Calculated properties

LuRhSe₃ in No. 62 was studied in hybrid DFT (HSE06), where its computed minimum direct energy gap equals 1.20 eV.
La2CuAlO6 in R-3 was studied in hybrid DFT (HSE06), where its computed minimum direct energy gap equals 2.52 eV, its theoretical density equals 6.88 g cm⁻³ and its energy relative to the most stable decomposition products equals 70 meV per atom.
CsHg₃SbO₆ in No. 148 was studied in hybrid DFT (HSE06), where its computed minimum direct energy gap equals 3.37 eV.
Re₃N₇ in No. 113 (no spin) was studied in DFT (PBE), where its computed minimum direct energy gap equals 1.15 eV.
Within hybrid DFT (HSE06), Ag₂VO₄ in No. 2 is found to have a computed minimum direct energy gap of 1.15 eV.
PbO in No. 59 was studied in hybrid DFT (HSE06), where its computed minimum direct energy gap equals 3.24 eV. Experiment gives PbO (P4/nmm) a smallest direct gap of 2.84 eV (300 K, optical absorption).
Within r2SCAN+D4, IOCl₅ in No. 8 is found to have a computed minimum direct energy gap of 2.38 eV.
Within r2SCAN+U, Na₃Fe₂O₅ in No. 1 is found to have a computed minimum direct energy gap of 0.74 eV.
Within DFT (PBE), Bi2O3 in P-421c is found to have a computed minimum direct energy gap of 1.81 eV. In the lab, it shows a band gap of 2.58 eV (β, tetragonal).
wurtz-stannite Li₂CdGeO₄ was studied in hybrid DFT (HSE06), where its computed minimum direct energy gap equals 4.34 eV.
2H-SnS₂ in No. 164 was studied in hybrid DFT (HSE06), where its computed minimum direct energy gap equals 2.74 eV. In experiments on SnS2 (P-3m1), the smallest direct gap is 2.88 eV (optical measurement).
RaTiS₃ in No. 221 was studied in hybrid DFT (HSE06), where its computed minimum direct energy gap equals 0.67 eV.
Na₃Mg₂Cd₄P₅ in No. 166 was studied in hybrid DFT (HSE06), where its computed minimum direct energy gap equals 0.84 eV.
Within r2SCAN+rVV10, RbCrI₃ in No. 2 is found to have a computed minimum direct energy gap of 1.16 eV.
Li2CuSb in F-43m was studied in hybrid DFT (HSE06), where its computed minimum direct energy gap equals 1.94 eV.
Within r2SCANh, perovskite FeTiO₃ in No. 62 is found to have a computed minimum direct energy gap of 0.99 eV and a theoretical density of 5.11 g cm⁻³. In experiments on FeTiO3 (ilmenite, R-3), the density is 4.72 g/cm³ (from specific gravity).
Within DFT (r2SCAN), LaAs₂ in No. 14 is found to have a computed minimum direct energy gap of 0.96 eV.
Within hybrid DFT (HSE06), Li₄SrAs₂ in No. 166 is found to have a computed minimum direct energy gap of 2.15 eV.
Within hybrid DFT (HSE06), MgPO3F in R-3 is found to have a computed minimum direct energy gap of 8.27 eV.
Rb₂AgAuBr₆ in No. 139 was studied in hybrid DFT (HSE06), where its computed minimum direct energy gap equals 0.84 eV.
CsZnFeF₆ in No. 74 was studied in r2SCAN+U, where its computed minimum direct energy gap equals 2.82 eV.
Ga₂SnSi₂Te₃ in No. 160 was studied in hybrid DFT (HSE06), where its computed minimum direct energy gap equals 1.09 eV.
Ba₂SnPoO₆ in No. 148 was studied in r2SCANh, where its computed minimum direct energy gap equals 3.80 eV, its theoretical density equals 7.53 g cm⁻³ and its energy relative to the most stable decomposition products equals 6 meV per atom.
RbNa₂ScF₆ in No. 173 was studied in hybrid DFT (HSE06), where its computed minimum direct energy gap equals 8.82 eV.
Within r2SCANh, La₂MgSnO₆ in No. 148 is found to have a computed minimum direct energy gap of 6.12 eV, a theoretical density of 6.70 g cm⁻³ and an energy relative to the most stable decomposition products of 15 meV per atom.
Within r2SCANh, Sr₅Sn₂As₆ in No. 55 is found to have a computed minimum direct energy gap of 0.85 eV and a theoretical density of 4.93 g cm⁻³.
BaSr5O6 in Cmmm was studied in hybrid DFT (HSE06), where its computed minimum direct energy gap equals 4.03 eV.
Within DFT (r2SCAN), Fe₂Ge₂Se₇ in No. 5 is found to have a computed minimum direct energy gap of 0.70 eV.
NaScPb in No. 216 was studied in hybrid DFT (HSE06), where its computed minimum direct energy gap equals 1.26 eV.
Within hybrid DFT (HSE06), CuTeSeBr in No. 14 is found to have a computed minimum direct energy gap of 1.46 eV and a computed Eg (with SOC) of 1.19 eV.
Within hybrid DFT (HSE06), Li₂SiP₂ in No. 122 is found to have a computed minimum direct energy gap of 2.27 eV and a theoretical density of 1.99 g cm⁻³.
Within hybrid DFT (HSE06), TlLuTe₂ in No. 166 is found to have a computed minimum direct energy gap of 2.14 eV.